DFT results

Crystal & Space group & System & measured & Theory & Result \\
\hline
rhombohedral Sb & R-3m & - & volume 29.99 Å³/atom (78 K, diffraction) & revPBE+D3(BJ) & volume 28.9 Å³/atom \\
cubic AlF₃ & - & +1.5% biaxial strain in the (111) plane & unstrained AlF3 (R-3c): band gap 11.0 eV (approximate value) & HSE06@PBE & theoretical smallest direct gap 10.55 eV \\
zinc-blende CdTe & F-43m & -1.5% biaxial strain in the (001) plane & - & r2SCAN & lowest optical phonon at the zone centre (negative if imaginary) 138.5 cm⁻¹ \\
Rb4NiO3 & P-1 & - & - & PBE+U & volume 23.5 Å³/atom \\